Computed values

When cubic CuRbH₂ (Fd3̄m, #227) is calculated with HSE06 hybrid DFT, the calculated smallest direct band-gap energy Eg,dir is 3.75 eV. When orthorhombic CaPtC₂N₂ (Cmcm, #63) is calculated with DFT (PBEsol), the calculated band gap Eg is 0.00 eV. When hexagonal calcium metaantimonate (P6₃/mcm, #193) is calculated with r2SCAN meta-GGA, the calculated band gap Eg is 3.54 eV. In experiments on CaSb2O6 (P-31m), the band gap is 5.0 eV (powder, optical). We ran r2SCAN meta-GGA on rhombohedral VMnO₂ (R3̄m, #166) and found that its D_calc is 5.58 g/cm3, its decomposition energy (negative if stable) is 107 meV per atom and its atomization energy per atom is 5.45 eV per atom. When monoclinic V₃MnO₅ (P2₁/m, #11) is calculated with r²SCAN+U, the maximum local moment m_max is 4.19 μB, the μ_0M_s is 0.00 T and the energy gain of the FM state over the most stable alternative spin configuration is -105 meV per magnetic atom. We ran r²SCAN+rVV10 on cubic ordered Rb₀.₂₅K₀.₇₅Cl (Pm3̄m, #221) and found that its D_calc is 2.26 g/cm3, its decomposition energy (negative if stable) is 10 meV per atom and its atomization energy per atom is 3.38 eV per atom. Experimentally, Rb0.25K0.75Cl (alloy, rock salt, Fm-3m) has a density of 2.218 g/cm³ (300 K, X-ray density). We ran HSE06 hybrid DFT on tetragonal NdLiSe₂ (I4₁/amd, #141) (remark: 4f levels left out) and found that its calculated band gap Eg is 2.22 eV. We ran r²SCAN+rVV10 on Pb2HgCl6 (Pmc21) and found that its calculated band gap Eg is 2.68 eV. We ran r²SCAN+rVV10 on tetragonal SnMn₄Te₅ (I4/mmm, #139) and found that its ΔEf is -0.45 eV per atom. We ran r2SCAN meta-GGA on tetragonal In₇Lu (P4/mmm, #123) and found that its D_calc is 8.08 g/cm3, its atomization energy per atom is 2.81 eV per atom and its N(EF) is 0.48 per eV per atom. When monoclinic RhCaSr₂O₆ (P2₁/c, #14) is calculated with r2SCAN meta-GGA, the magnetic moment per atom is 0.00 Bohr magnetons per atom. When CsInI3 (Pnma) is calculated with r²SCAN+rVV10 (remark: the crystal is unstable), the energy required to release solid I is 0.75 eV per atom. We ran DFT (PBE) on Fe2Cr5S8 (P-3m1) and found that its maximum local moment m_max is 2.62 μB, its μ_0M_s is 0.43 T and its abs((N_↑ − N_↓)/(N_↑ + N_↓)) at EF is 57 %. When monoclinic NbNCl (P2₁/m, #11) is calculated with r²SCAN+rVV10, the magnetic moment per atom is 0.00 Bohr magnetons per atom. We ran the filling of voids (a learned potential's choice of filling) on orthorhombic chromium dioxide (Pbcn, #60) (element: Li) and found that its moles of Li atoms taken up per mole of host formula units is 1. When tetragonal BeIr₅Sc₂B₂ (P4/mbm, #127) is calculated with DFT (PBE), the calculated band gap Eg is 0.00 eV. We ran r²SCANh on tetragonal lithium aluminum oxide (I4̄2d, #122) and found that its ΔEf is -2.96 eV per atom. In experiments on LiAlO2 (γ, P41212), the formation enthalpy is -1188.7 kJ/mol (298.15 K, solution calorimetry). When cubic tungsten carbide (Pm3̄m, #221) is calculated with r2SCAN meta-GGA, the mean atomic volume is 12.4 Å³/atom. In the lab, WC (P-6m2) shows a volume of 10.38 Å³/atom (diffraction). When LiRhZnSb (F-43m) is calculated with r2SCAN meta-GGA, the shear modulus of elasticity is 26 GPa and the Young's modulus of elasticity is 73 GPa. We ran HSEsol on tetragonal BiMgNa (P4/nmm, #129) and found that its calculated band gap Eg is 0.72 eV. When monoclinic Ga₅Rh₉ (C2/m, #12) is calculated with DFT (PBE), the D_calc is 10.71 g/cm3, the atomization energy per atom is 5.10 eV per atom and the N(EF) is 0.68 per eV per atom. When Pd2InBi2 (I4/mmm) is calculated with r2SCAN meta-GGA, the mean atomic volume is 22.2 Å³/atom. When Mg2Ag (I4/mcm) is calculated with r2SCAN meta-GGA, the D_calc is 4.24 g/cm3, the decomposition energy (negative if stable) is 26 meV per atom, the atomization energy per atom is 2.23 eV per atom and the N(EF) is 0.31 per eV per atom. We ran r2SCAN meta-GGA on orthorhombic CuK₃C₄ (Pbam, #55) and found that its magnetic moment per atom is 0.00 Bohr magnetons per atom.